| Compound | Symmetry | System | Theory | Remark | Result | measured |
|---|---|---|---|---|---|---|
| CdGa<sub>2</sub> | #139 | on the lattice of InGa2 | DFT (PBEsol) | - | c<sub>44</sub> 4.51 GPa | - |
| PtBaK2O4 | No. 119 | - | MACE-MPA-0 (machine-learned potential) | - | enthalpy of formation -1.6 eV/atom | - |
| orthorhombic tridymite (SiO2) | C2221 | +2% uniaxial strain along [100] | HSEsol | - | theoretical energy band gap 7.3 eV | SiO2 (P3221): optical gap = 8.5 eV (the onset of absorption, not the exciton's peak, at 80 K, by optical absorption, on a single crystal) |
| Co<sub>3</sub>NiIn<sub>12</sub> | #38 | at 1.5 GPa | DFT (r2SCAN) | - | cell volume per atom 20 A^3/atom | - |
| germanium diselenide | #122 | at 8 GPa | mBJ | - | average electron effective mass 0.38 mₑ | - |
| TiSn<sub>2</sub>PtS<sub>8</sub> | #8 | at 1 GPa | r2SCAN+rVV10 | - | cell volume per atom 21 A^3/atom | - |
| CuPd<sub>4</sub>In | #65 | - | DFT (PBEsol) | - | electronic density of states near the Fermi level (within about 0.2 eV) 0.438 states/eV per atom; Hill shear modulus 54.73 GPa; E<sub>VRH</sub> 148.8 GPa; Voigt-Reuss-Hill Poisson ratio ν<sub>VRH</sub> 0.359; polycrystalline longitudinal sound velocity 4.691 km/s; polycrystalline transverse sound velocity 2.199 km/s | - |
| Mn<sub>4</sub>Co<sub>3</sub>Pd | #123 | - | PBEsol+SOC | - | electronic density of states near the Fermi level (within about 0.2 eV) 0.782 states/eV per atom; maximum local spin moment 3.379 μ_B; largest single-atom μ<sub>orb</sub> (magnitude) 0.044 μ_B | - |
| TiWMn<sub>4</sub> | #164 | - | DFT (r2SCAN) | doubtful: it includes the strain energy of another functional's geometry | enthalpy of formation 0.1 eV/atom | - |
| Co<sub>4</sub>Ga<sub>3</sub>Pb | #123 | - | PET-OMat-S (machine-learned potential) | without LO-TO splitting | maximum zone-center phonon frequency (no LO-TO splitting) 236 1/cm | - |
| Li<sub>2</sub>CuCl<sub>3</sub> | #139 | - | DFT (PBEsol) | - | cell volume per atom 16 A^3/atom | - |
| Sr6ZnAl | Cmmm | - | DFT (PBEsol) | doubtful | relative energy E<sub>rel</sub> (reference: I4/mmm ordering) -2.717 meV atom⁻¹ | - |